TiPN3 (Cc), spin polarization neglected
functional: r2SCAN meta-GGA
cell volume per atom: 13.1 Å³/atom

PdRb2C2 (P-31m)
functional: r2SCAN+rVV10
cell volume per atom: 25.9 Å³/atom
expt.: PdRb2C2 (P-3m1): volume 26.30 Å³/atom (diffraction)

GaAsP2O8 (C2/c)
functional: r2SCAN meta-GGA
cell volume per atom: 11.9 Å³/atom

Sr2MgO2F2 (I4/mmm)
functional: r2SCAN meta-GGA
cell volume per atom: 14.3 Å³/atom